Crystal; Space group; System; Theory; Remark; Result; lab value
BiSbS₃; P1̄; neutral vacant Sb site, 30-atom cell, from the pure elements; r2SCAN; doubtful: it includes the strain energy of another functional's geometry; defect formation energy 2.2 eV; -
GeSi₇; R3m; neutral Li interstitial, 32-atom cell, Si-rich; PET-MAD-S 1.6 (machine-learned potential); -; defect formation energy 0.0 eV; -
WMoSe₄; Pmma; -; optB88-vdW; doubtful: it includes the strain energy of another functional's geometry; E_f -0.5 eV per atom; -
FeB-type TiSi; Pnma; (001) surface, 10.0 Å film; PBE; -; work function Φ 4.1 eV; -
InBGa₄Al₆Sb₁₂; Cm; -; TPSS; doubtful: it includes the strain energy of another functional's geometry; E_mix (ref. InGa₂Al₃Sb₆ and BGa₂Al₃Sb₆, both Cm) 3.435 meV/atom; -
Re₃WS₄Se₄; R3m; -; MACE-MPA-0 (machine-learned potential); doubtful: it includes the strain energy of another functional's geometry; E_mix (ref. WSSe and ReSSe, both R3m) -61.06 meV/atom; -
GaAl₂As₃; Imm2; (100)-oriented surface, 8.0 Å film; PBE; doubtful: it includes the strain energy of another functional's geometry; E_surf 0.7 J/m²; -
PdCuSn₂; Pnnm; (010)-oriented surface, 3.5 Å film; PET-OMat-S (machine-learned potential); -; E_surf 0.7 J/m²; -
VMnAlB₂; Amm2; -; SevenNet-0 (machine-learned potential); -; E_f -0.6 eV per atom; -
NaBa₆Sc; P6̄m2; neutral antisite Na on the Ba sublattice (site 1 of 2), 24-atom cell; PBE; -; density of electronic states g(E) within roughly 0.4 eV on either side of the Fermi level 1.814 states/eV per atom; -
TiSnTe4; Imma; -; PET-OMAD-S (machine-learned potential); without LO-TO splitting; top zone-centre optical mode 241 1/cm; -
CaCu5-type YCo₅; -; -; PBEsol; -; E_f -0.1 eV per atom; -
rock-salt InP; -; (001)-oriented surface, 13.7 Å film; PBEsol; -; "average nearest-neighbor distance 2.698 Å; vertical distance between the film's topmost and bottommost nuclei 11.01 Å; minimum atomic pair distance r_min 2.658 Å"; -
C40 NbSi₂; P6₂22; (0001)-oriented surface, 8.8 Å film; r2SCAN; -; E_surf 2.4 J/m²; -
K₈Sb₅P; Cm; -; PET-MAD-S 1.6 (machine-learned potential); -; "polycrystalline shear modulus in the Voigt-Reuss-Hill approximation 10.04 GPa; E_Hill 24.85 GPa; largest normal-mode wavenumber at the simulation cell's Brillouin-zone center 308.6 1/cm; E_mix (ref. K₄Sb₃ and K₄P₃, both Cmcm) 16.58 meV/atom; isotropic Poisson ratio (VRH) 0.238; speed of sound (longitudinal, polycrystalline) 3.143 km/s"; -
SbI₃; P3̄1m; neutral vacant I site, 24-atom cell, I-rich; SevenNet-0+D3(BJ) (machine-learned potential); -; defect formation energy 1.4 eV; -
ZrTaC₂; P4/mmm; -; PET-MAD-S 1.6 (machine-learned potential); -; E_f -0.9 eV per atom; -
rock-salt ZrN; Fm3̄m; (001)-oriented surface, 18.2 Å film; r²SCAN+SOC; -; E_surf 1.5 J/m²; -
Sn₆C₅Ge; P3m1; -; rVV10; -; density of electronic states g(E) within roughly 0.4 eV on either side of the Fermi level 0.195 states/eV per atom; -
Li4Ag2PbBi; R3m; -; PET-OMAD-S (machine-learned potential); -; E_f -0.3 eV per atom; -
zinc-blende GaBi; F4̄3m; -; PBEsol; -; a-axis lattice constant 6.333 Å; -
Hf₃ScN₄; Pm3̄m; -; PBEsol; -; "largest normal-mode wavenumber at the simulation cell's Brillouin-zone center 515.4 1/cm; E_mix (ref. HfN and ScN, both Fm3̄m) -55.57 meV/atom"; -
RbKBrI; P4/mmm; (110) surface, 14.1 Å film; PBEsol; -; ionization potential (IP) 5.8 eV; -
FeSe; P6₃/mmc; -; MACE-MPA-0 (machine-learned potential); -; atomic volume 16 Å³/atom; volume 17.02 Å³/atom (diffraction)
β-Ge₃N₄; P6₃/m; (0001)-oriented surface, 7.7 Å film; r2SCAN; -; calculated bandgap 1.1 eV; -
MgCd₂Zn₃O₆; P3m1; Ag-on-Cd substitution (site 2 of 2), 1 in 6; PBE; doubtful; ΔE_sub 2.5 eV; -
α-AlF3; R-3c; (10-10) surface, 7.1 Å film; PBE; -; electron affinity 3.7 eV; -
RuNi; P4/mmm; -; PBE; -; E_f 0.2 eV per atom; -
ZnO; -; (101̄0)-oriented surface, 11.4 Å film; PBE; -; ionization potential (IP) 5.8 eV; ionisation energy 8 eV ((10-10) face)
LaYTa₂O₈; C2; -; MACE-MPA-0+D3(BJ) (machine-learned potential); -; "polycrystalline shear modulus in the Voigt-Reuss-Hill approximation 66.67 GPa; E_Hill 173.8 GPa; largest normal-mode wavenumber at the simulation cell's Brillouin-zone center 782.6 1/cm"; -
LaIn₃; Pm3̄m; -; PBEsol; -; density of electronic states g(E) within roughly 0.4 eV on either side of the Fermi level 0.473 states/eV per atom; -
CsMnP; P4/nmm; (100)-oriented surface, 7.6 Å film; PBEsol; -; "density of electronic states g(E) within roughly 0.2 eV on either side of the Fermi level 0.708 states/eV per atom; spin polarization P close to the Fermi level -38.40 %; max. atomic spin moment ms 2.605 μ_B"; -